Computed values

Task: estimate the LDA result for a two-dimensional (2D) nanosheet of monoclinic ordered GeS0.5Se0.5 in P2_1/m (2 layers).
Answer: ionization energy 4.91 eV
When GeS0.5Se0.5 (alloy, Pnma) is measured, the ionisation energy is 5.6 eV (XPS).

Q: What does PBEsol give for hexagonal O18TlW6 in P6mm (remark: doubtful)?
A: The electronic DOS in a window of about ±0.4 eV centered on the Fermi energy is 0.078 states/eV per atom.

Task: estimate the PBEsol result for the (001) facet of cubic S2Si in Pa-3 (8.5 Å film) (remark: doubtful: the cells may differ in a second way, such as a distortion that only some of them made, so their differences needn't come from the stated change).
Answer: nearest-neighbor distance averaged over all atoms 2.134 Å, film thickness (nucleus to nucleus) 8.063 Å and smallest interatomic separation 2.084 Å

Q: What does PBE+D3 give for a two-dimensional (2D) nanosheet of tetragonal OSn (5 layers)?
A: The EA is 3.79 eV.
Measurements on OSn (P4/nmm) find an electron affinity of 3.8 eV (printed film about 4 nm thick, UPS).

Q: What does RPBE give for the neutral point defect V_Sn in tetragonal ordered Sn0.5Ge0.5O2 in P-42_1m (24-atom cell)?
A: The total magnetization of the cell is 3.981 μB and the maximum site-projected spin moment is 0.566 μB.

Task: estimate the PBE result for B2 NiAl in Pm-3m.
Answer: electronic DOS in a window of about ±0.2 eV centered on the Fermi energy 0.416 states/eV per atom and average vF 7.301 10⁵ m/s

Task: estimate the PW91 result for a sheet of As2Se3.
Answer: EA 4.30 eV

Q: What does PBE give for the (10-10) surface of hcp Tc in P63/mmc (7.1 Å film)?
A: The work function is 4.53 eV.
Experiment gives Tc (P63/mmc) a work function of 4.58 eV (polycrystal).

Q: What does PBE give for Sn substituting for Sb in a sheet of GeBiSbTe4 (1 in 4) (remark: doubtful: it includes the strain energy of another functional's geometry)?
A: The ΔE_sub is -0.16 eV.

Q: What does revPBE+D3(BJ) give for the neutral point defect O_i in fcc Au (27-atom cell)?
A: The electronic DOS in a window of about ±0.4 eV centered on the Fermi energy is 0.261 states/eV per atom.

Task: estimate the PBE+D3(BJ) result for trigonal ordered SnS1.5Se0.5 in P3m1 (under -1% of biaxial strain in the (0001) plane).
Answer: computed maximum bandgap in the neighbourhood of the Fermi energy 0.731 eV and computed HOMO-LUMO gap 0.731 eV

Q: What does LDA give for B substituting for Si (site 2 of 2) in α-Si3N4 in P31c (1 in 12)?
A: The computed maximum bandgap in the neighbourhood of the Fermi energy is 4.543 eV and the computed HOMO-LUMO gap is 0.000 eV.
Experimentally, undoped Si3N4 (P31c) has an optical gap of 5.6 eV (powder, diffuse reflectance edge).

Q: What does PBE give for the (010) surface of orthorhombic MgSiN2 in Pna21 (9.7 Å film)?
A: The γ_surf is 1.93 J/m2.

Q: What does SevenNet-l3i5 (machine-learned potential) give for the point defect As_Se in hexagonal BeSe in P6_3mc (under -3% of biaxial strain in the (0001) plane, 1 in 18)?
A: The ΔE_sub is 1.63 eV.

Q: What does r2SCAN give for rhombohedral ordered Si0.5Ge0.25Sn0.25 in R3m (remark: doubtful: it includes the strain energy of another functional's geometry)?
A: The E_f is 0.12 eV atom⁻¹.

Q: What does PBEsol give for CSnZr2 MAX phase in P6_3/mmc?
A: The electronic DOS in a window of about ±0.4 eV centered on the Fermi energy is 0.391 states/eV per atom.

Task: estimate the PBE result for cubic Lu3S4Sc in Pm-3m.
Answer: bulk modulus 101 GPa

Q: What does PBEsol give for Li substituting for Ni in NiO in Fm-3m (12.5% Li) (remark: not the ground state; doubtful)?
A: The unit-cell parameter a is 4.070 Å and the relative change in volume per atom is -1.902 %.

Task: estimate the PBEsol result for CdZn3Se4 in Cm.
Answer: computed Eg 0.61 eV
Measurements on CdZn3Se4 (alloy, F-43m) find a band gap of 2.46 eV (film, 15 K, photoluminescence).

Task: estimate the PET-MAD-S 1.6 (machine-learned potential) result for tetragonal Ge4Pt in P4/nbm.
Answer: elastic stiffness coefficient c44 30.46 GPa

Q: What does HSE06 give for the (010) surface of ScInS3 in Cm (7.6 Å film)?
A: The EA is 4.52 eV.

Q: What does HSE06@PBE give for a two-dimensional (2D) nanosheet of monoclinic GeS2Se4Sn2 in Cm (1 layer) (remark: doubtful)?
A: The EA is 5.21 eV.

Task: estimate the PBE+D3(BJ) result for monoclinic Br2ClGe3I6Rb3 in Cm.
Answer: me* 0.12 mₑ

Task: estimate the PBEsol result for the (100) facet of orthorhombic Si2TaTi in Immm (7.1 Å film).
Answer: work function 4.09 eV

Task: estimate the PBEsol result for the (100) facet of orthorhombic ordered PtGe0.5Si0.5 in Pmn2_1 (7.2 Å film).
Answer: work function 4.85 eV

Q: What does PW91 give for the (001) surface of TaW2 in Fmmm (20.4 Å film) (remark: doubtful: it includes the strain energy of another functional's geometry)?
A: The γ_surf is 3.28 J/m2.

Task: estimate the PBE result for a two-dimensional (2D) nanosheet of HfIN.
Answer: EA 4.06 eV

Task: estimate the HSE06 result for the point defect S_Se in a sheet of ordered AlTe0.5Se0.5 (1 in 12).
Answer: computed maximum bandgap in the neighbourhood of the Fermi energy 2.333 eV and computed HOMO-LUMO gap 2.333 eV

Q: What does optB86b-vdW give for monoclinic SSe3SnTi in Cm?
A: The E_f is -0.76 eV atom⁻¹.

Q: What does PBE+D3(BJ) give for the (010) surface of In3PSb2 in Imm2 (6.7 Å film)?
A: The ionization energy is 4.79 eV.

Task: estimate the PBEsol result for a neutral P-on-Cd antisite in Cd2AsP3 in C2 (24-atom cell, from the pure elements).
Answer: defect formation enthalpy ΔHf 2.11 eV

Q: What does PBEsol give for the neutral point defect V_W (site 2 of 2) in monoclinic CrMoN4W2 in Cm (24-atom cell) (remark: doubtful)?
A: The total magnetization of the cell is 2.406 μB.